According to r2SCAN meta-GGA, the (110) surface of FeCoZn (I4mm) (10.1 Å film) has a density of states within about 0.2 eV of the Fermi level of 0.420 states/eV per atom, a spin polarisation near the Fermi level of -27.06 % and a largest spin moment on one atom of 3.022 μB. According to r2SCAN+D3(BJ), 9R Cu has a density of states within about 0.2 eV of the Fermi level of 0.290 states/eV per atom and a mean Fermi velocity of 10.41 10⁵ m/s. According to BEEF-vdW, YMn2Ge2 (I4/mmm) has a density of states within about 0.2 eV of the Fermi level of 0.568 states/eV per atom, a spin polarisation near the Fermi level of -28.06 % and a largest spin moment on one atom of 2.089 μB. In the lab, it shows an ordered moment of 2.23 μB (for Mn, 2 K, neutron powder diffraction). At the r2SCAN meta-GGA level, Mg2YAu2(100) surface (I4/mmm) (4.0 Å film) shows a density of states within about 0.2 eV of the Fermi level of 0.798 states/eV per atom.